First-principles data

Q: What does DFT-PBEsol give for vacancy-ordered double perovskite Cs2TeCl6?
A: The lowest optical phonon at the zone centre (negative if imaginary) is 44.08 cm⁻¹, the mean electronic relative permittivity is 3.400, the long-wavelength refractive index (mean over directions) is 1.844 and the birefringence (extraordinary less ordinary index) is 0.000.

Q: What does DFT-PBEsol give for ordered SrSe0.25S0.75 (space group Pm-3m, cubic)?
A: The static dielectric constant is 12.

Task: estimate the DFT (LDA) result for ordered Mg0.875Hg0.125Se0.75Te0.25 (space group Amm2, orthorhombic).
Answer: volume 28 Å³ per atom

Q: What does DFT-PBE give for ordered Sn0.5Ge0.5 (space group P6_3/mmc, hexagonal) (at p = 4 GPa)?
A: The volume is 23 Å³ per atom.

Q: What does DFT-PBEsol give for ZrSiC2 (space group R3m, rhombohedral)?
A: The hole mass (harmonic mean over directions) is 0.774 m_e.

Task: estimate the WC result for Ir2Si (space group P63/mmc).
Answer: density of states within about 0.2 eV of the Fermi level 0.488 states/eV per atom

Q: What does rev-vdW-DF2 give for GaN (space group P-6m2, hexagonal)?
A: The shear modulus (Hill average) is 43.59 GPa, the Young's modulus (Hill average) is 112.2 GPa, the elastic constant C11 is 397.8 GPa, the elastic constant C12 is 210.5 GPa and the elastic constant C13 is 19.20 GPa.
As measured, GaN (P63mc) has a shear modulus of 123 GPa (isotropic average of measured elastic constants). As measured, GaN (wurtzite, P63mc) has a Young's modulus of 287 GPa.

Task: estimate the rigid-ion Morse (force field) result for Cu2O (space group Pn-3m) (+1.5% biaxial strain in the (001) plane) (remark: without LO-TO splitting).
Answer: highest zone-center phonon 720 cm⁻¹
Measurements on unstrained Cu2O (cuprite, Pn-3m) find a highest zone-centre phonon of 605 cm⁻¹ (single crystal, infrared reflectance with Kramers-Kronig transformation).

Task: estimate the DFT-PBEsol result for Li2CoCl4 (space group Cmmm).
Answer: volume 18 Å³ per atom

Task: estimate the DFT-PBE result for HfTa3C4 (space group Pm-3m, cubic) (at p = 5 GPa).
Answer: lattice constant a 4.493 Å, density 14.09 g/cm³, mean distance to the nearest neighbour 2.246 Å, shortest distance from C to its first shell of neighbours 2.246 Å, longest distance from C to its first shell of neighbours 2.246 Å and change in volume -1.574 %

Q: What does DFT-PBE give for MnFeAlSb (space group P2_1, monoclinic) (-1.5% uniaxial strain parallel to [001])?
A: The magnetic moment is 0.8 μB per atom.

Task: estimate the DFT (LDA) result for ordered Sn0.5Ge0.5Se (space group Cmc2_1, orthorhombic).
Answer: formation energy -0.3 eV per atom

Q: What does DFT-PBEsol give for a nanosheet of ordered Ge0.5Sn0.5Se2?
A: The computed band gap is 0.2 eV.

Q: What does PET-OMat-S (machine-learned potential) give for ordered Hf0.5Zr0.5NbO4 (space group Pmm2, orthorhombic)?
A: The lowest optical phonon at the zone centre (negative if imaginary) is 85.52 cm⁻¹.

Task: estimate the PET-MAD-S 1.6+D3(BJ) (machine-learned potential) result for Ba2HfPbO6 (space group P4/mmm, tetragonal) (remark: without LO-TO splitting).
Answer: highest zone-center phonon 709 cm⁻¹

Q: What does DFT (r2SCAN) give for Li12Mn4SO11 (space group Amm2, orthorhombic) (remark: not the ground state; doubtful)?
A: The electron effective mass is 1.32 electron masses.